Simulation summary

* Al₂TeO₆ in P4₂/mnm, #136: a learned potential, quasi-harmonic to first order, on a structure that the potential relaxed and DFT didn't αc (300 K, MLIP) 3.7 10⁻⁶/K
* α-Al₂O₃: a learned potential, quasi-harmonic to first order, on a structure that the potential relaxed and DFT didn't αc (300 K, MLIP) 5.7 10⁻⁶/K [measured: linear thermal expansion coefficient = 9 10⁻⁶/K (corundum, along c)]
* BeAl2O4 in Pnma: a learned potential, quasi-harmonic to first order, on a structure that the potential relaxed and DFT didn't αc (300 K, MLIP) 4.7 10⁻⁶/K [measured: linear thermal expansion coefficient = 7.4 10⁻⁶/K (along c, 298 to 963 K, high-temperature X-ray diffraction)]
* Ti₃V₂MoB₁₂ in P6/mmm, #191: a learned potential, quasi-harmonic to first order, on a structure that the potential relaxed and DFT didn't αc (300 K, MLIP) 9.0 10⁻⁶/K